DFT results

Th2Au [I4/mcm, #140], (001)-oriented surface by r2SCAN meta-GGA => surface energy 1.15 J/m2
L10 CuAu [P4/mmm] by r2SCAN meta-GGA => volume 14.5 Å³/atom [experiment: volume 14.39 Å³/atom (diffraction)]